Calculated properties

r2SCAN+U predicts that monoclinic As<sub>2</sub>CaNiO<sub>7</sub> (12-2) [#14] has an E<sub>vac</sub> − E<sub>VBM</sub> of 7.41 eV. r2SCAN+U predicts that rhombohedral AsKNiO<sub>4</sub> [#148] has a largest site-resolved magnetic moment of 1.71 μ_B, a J<sub>s</sub> of 0.00 T and an E(lowest non-FM order) − E(FM) of -5 meV per magnetic atom. Experimentally, it has an ordered moment of 1.8 μB (for Ni, neutron powder diffraction).